Calculated properties

nickel zinc mercury germanide Ni8Zn5HgGe2 (Cmmm), (001) in-plane biaxial strain of +2.4%
functional: DFT (PBEsol)
volume: 12.3 Å^3/atom

SiSe2 (Ibam), at 2 gigapascals
functional: rev-vdW-DF2
remark: doubtful: it relaxed to a cell whose proportions differ from the given one's by over 8%
volume: 24.8 Å^3/atom
expt.: SiSe2 (Ibam) at ambient pressure: volume 28.28 Å³/atom (diffraction)

Ge5SnS5Se (P3m1), at 4.5 gigapascals
functional: DFT (PBEsol)
change in cell volume: -6.660 %

Mn-Rh-Cu compound Mn2Rh5Cu (I4/mmm), at 4 gigapascals
functional: r2SCAN meta-GGA
remark: not the ground state
total magnetic moment per atom: 0.08 μ_B/atom

BN (Fmm2)
functional: GFN1-xTB (tight binding)
volume: 9.3 Å^3/atom
expt.: BN (F-43m): volume 5.91 Å³/atom (diffraction)

Ag-Cu-Al compound AgCuAl (Imma), constrained to the PtCuAl lattice
functional: DFT (PBEsol)
D(E) averaged from about 0.2 eV below to about 0.2 eV above E_F: 0.213 states/eV per atom

Ti2SSeTe2 (R3m)
functional: DFT-LDA
volume: 22.1 Å^3/atom

actinium cadmium bismuth oxide AcCd2BiO6 (R3)
functional: HSE06 hybrid DFT
calculated minimum direct band gap: 2.420 eV
directional harmonic mean hole mass ⟨1/m_h*⟩⁻¹: 2.607 m_e

C12H10Br2ZnN2O4 (P-1)
functional: HSE06+D3
volume: 11.2 Å^3/atom

HgZn3S4 (R3m)
functional: Stillinger-Weber (force field)
compression modulus: 83 GPa

Ti-Mo-Cu compound Ti3MoCu3 (R3m)
functional: r2SCAN meta-GGA
volume: 14.7 Å^3/atom

Ga5N2P2Sb (R3m)
functional: DFT (PBEsol)
volume: 17.9 Å^3/atom

magnesium chloride MgCl2, sheet
functional: HSE06 hybrid DFT
effective mass of electrons: 0.40 m_e

calcium lanthanum indium silicide Ca2LaInSi (I4mm)
functional: PET-MAD-S 1.6 (machine-learned potential)
volume: 28.8 Å^3/atom

Sn4CdS4Te (I4/m), constrained to the Pb4CdS4Te lattice
functional: r2SCAN meta-GGA
calculated minimum direct band gap: 1.074 eV

Zr-Au compound Zr5Au3 (P4/mmm)
functional: HSE06 hybrid DFT
D(E) averaged from about 0.2 eV below to about 0.2 eV above E_F: 0.575 states/eV per atom

Fe-Ga-Al compound FeGa2Al6 (P-62m), collinear up-up-down state
functional: DFT-LDA
total magnetic moment per atom: 0.01 μ_B/atom

C6N6S3 (P2_1)
functional: rVV10
mass density: 1.754 g/cm3
average nearest-neighbour interatomic distance: 1.357 Å
a: 5.091 Å
lattice parameter b: 9.770 Å
lattice constant c: 9.767 Å
conventional unit cell angle β: 100.5 deg

Mn-Pt compound Mn5Pt (P-62m), constrained to the Mn5Ni lattice
functional: r2SCAN meta-GGA
average nearest-neighbour interatomic distance: 2.416 Å
⟨d_NN⟩ (Pt site, 12-fold coordination): 2.465 Å

Ce-Zn-In compound CeZnIn (P6_3/mmc)
functional: HISS
total magnetic moment per atom: 0.50 μ_B/atom

PbGeTe6 (P4/mmm), (110) in-plane biaxial strain of +1.6%
functional: r2SCAN meta-GGA
remark: doubtful
ΔE vs. the undeformed cell: 2.160 meV/atom

Ti6P3Se4S2 (C2/m)
functional: r2SCAN+D3(BJ)
D(E) averaged from about 0.4 eV below to about 0.4 eV above E_F: 0.380 states/eV per atom

lutetium silver molybdenum oxide LuAgMo2O8 (P-3m1)
functional: r2SCAN+rVV10
remark: doubtful
effective mass of electrons: 2.20 m_e

Sn5STe4 (C2/m)
functional: PET-MAD-S 1.6 (machine-learned potential)
E_f: -0.29 eV/atom